Simulation summary

Crystal	Space group	Case	Method	Remark	Highest phonon wavenumber at q = 0 (without LO–TO splitting) [cm^-1]	experiment
CaCuIn2	Cmcm	at 1 GPa	r²SCAN	without LO-TO splitting	191	-
MoS2Se2V	P3m1	-	BEEF-vdW	without LO-TO splitting	418	-
ordered MnHgSe0.5Te1.5	P3m1	-	r²SCAN	not the ground state; without LO-TO splitting	193	-
YZn	Pm-3m	on the lattice of MgY	PBEsol	without LO-TO splitting	97	-
BiIrTi	F-43m	-	r²SCAN	without LO-TO splitting	204	-
C4V3W	Amm2	-	PBEsol	without LO-TO splitting	710	-
SC16 AsGa	-	-	GAM	without LO-TO splitting	233	AsGa (F-43m): highest zone-centre phonon = 269.1 cm⁻¹ (polycrystal, 295 K, micro-Raman)
ClOTl	Pmmn	-	rev-vdW-DF2	without LO-TO splitting	529	-